1. In8WSSe6 in #156, 1.5 GPa: r2SCAN+rVV10 cell length a 3.927 Å, length of lattice vector c 32.18 Å, density 6.214 g/cc, ⟨d_NN⟩ 2.604 Å, shortest Se–X distance (X in the first shell) 2.450 Å, largest Se–ligand distance in the first coordination shell 2.623 Å
2. ordered AlP0.5As0.5 in #8, uniaxially strained by +1% along [100]: DFT (PBE) E_strained − E_unstrained 0.896 meV/atom, stress along the uniaxial loading direction (positive for tension) 1.271 GPa
3. YInGa2O6 in #164: DFT (PBEsol) E_form -2.3 eV atom⁻¹
4. B2 ZnAu in Pm-3m: DFT (PBE) cell volume per atom 16 Å3/atom; vs observed: volume = 16.23 Å³/atom (diffraction)
5. GeTi3O8 in #149: DFT (PBEsol) (remark: doubtful) hole effective mass (harmonic mean over directions) 1.716 m_0
6. Mn3Fe3Ga2 in #38, biaxially strained by -3% in the (010) plane: DFT (PBEsol) spin polarization P close to the Fermi level 18.77 %, maximum spin magnetic moment on a single atom 2.119 μ_B, ⟨σ_∥⟩ (tension positive) -3.389 GPa
7. Pd4Ag5Sn3 in #156: MACE-MPA-0 (machine-learned potential) lowest ω_opt(Γ) (< 0 if imaginary) 31.40 cm^-1
8. MgCrBO4 in #37: DFT (r2SCAN) magnetic moment 0.0 μB per atom
9. InS in #225: RPBE (remark: doubtful: it includes the strain energy of another functional's geometry) energy difference ΔE with respect to the Pnnm phase 139.7 meV/atom
10. B2 YZn in Pm-3m: DFT (PBEsol) (remark: doubtful) D(E) averaged from about 0.2 eV below to about 0.2 eV above E_F 1.145 states/eV per atom, ⟨v_F⟩ 2.934 10⁵ m/s
11. Au in Im-3m: SevenNet-0 (machine-learned potential) stiffness matrix element C11 114.0 GPa, stiffness matrix element C12 131.5 GPa, stiffness matrix element C44 22.11 GPa
12. HfTiO4 in Pmmn: B3LYP computed band gap 4.1 eV; vs observed: HfTiO4 (orthorhombic, Pbcn): optical gap = 3.42 eV (film, as deposited, indirect allowed transition, XPS Hf:Ti 0.48:0.52, optical absorption)
13. MgSiO3 in #8, 2.5 GPa: PET-OMat-S (machine-learned potential) cell volume per atom 10 Å3/atom; vs observed: MgSiO3 (Pbca) at ambient pressure: volume = 10.40 Å³/atom (diffraction)
14. Mn2CoAgSb2 in #160, uniaxial strain ∥ [11-20]: -3%, transverse dimensions constant: DFT (PBE) D(E) averaged from about 0.2 eV below to about 0.2 eV above E_F 0.316 states/eV per atom, spin polarization P close to the Fermi level 77.47 %, maximum spin magnetic moment on a single atom 3.811 μ_B, E_strained − E_unstrained 7.303 meV/atom, stress along the uniaxial loading direction (positive for tension) -4.180 GPa
15. ordered ZnSe0.5S0.5 in #156, uniaxially strained by -1% along [11-20]: DFT (PBE) computed band gap 1.5 eV
16. fct PtFe, 1.5 GPa: DFT (PBEsol) magnetic moment 0.0 μB per atom; vs observed: PtFe (P4/mmm) at ambient pressure: net moment = 1.7 μB/atom
17. GePbCSn in #25, 4.5 GPa: DFT (PBEsol) (remark: doubtful) ⟨v_F⟩ 7.302 10⁵ m/s
18. MgH2MoO5 in #2, uniaxially strained by +1% along [001]: DFT (PBE) cell length a 5.737 Å, b-axis lattice constant 5.852 Å, length of lattice vector c 7.068 Å, density 3.031 g/cc, ⟨d_NN⟩ 1.544 Å, shortest Mg–X distance (X in the first shell) 2.078 Å; vs observed: MgH2MoO5 (P-1): a = 5.662, b = 5.861, c = 6.869 Å (diffraction, on the paper's own axes)
19. AlTaO4 in #88: DFT (PBE) computed direct gap E_g,dir 3.591 eV
20. Ti2TaWAl8 in #44, uniaxially strained by +1.5% along [100]: DFT (PBE) D(E) averaged from about 0.4 eV below to about 0.4 eV above E_F 0.503 states/eV per atom
21. PbGe in #216: DFT (PBEsol) D(E) averaged from about 0.2 eV below to about 0.2 eV above E_F 0.165 states/eV per atom, ⟨v_F⟩ 8.226 10⁵ m/s
22. Ba2LaNbO6 in #12: DFT (r2SCAN) shortest La–X distance (X in the first shell) 2.387 Å, largest La–ligand distance in the first coordination shell 2.394 Å
23. CrFeSeTe in #156: DFT (PBEsol) (remark: doubtful) D(E) averaged from about 0.2 eV below to about 0.2 eV above E_F 0.539 states/eV per atom, spin polarization P close to the Fermi level 70.08 %
24. ordered ZnS0.875Se0.125 in #156, biaxially strained by +1.5% in the (0001) plane: MACE-MPA-0 (machine-learned potential) cell volume per atom 21 Å3/atom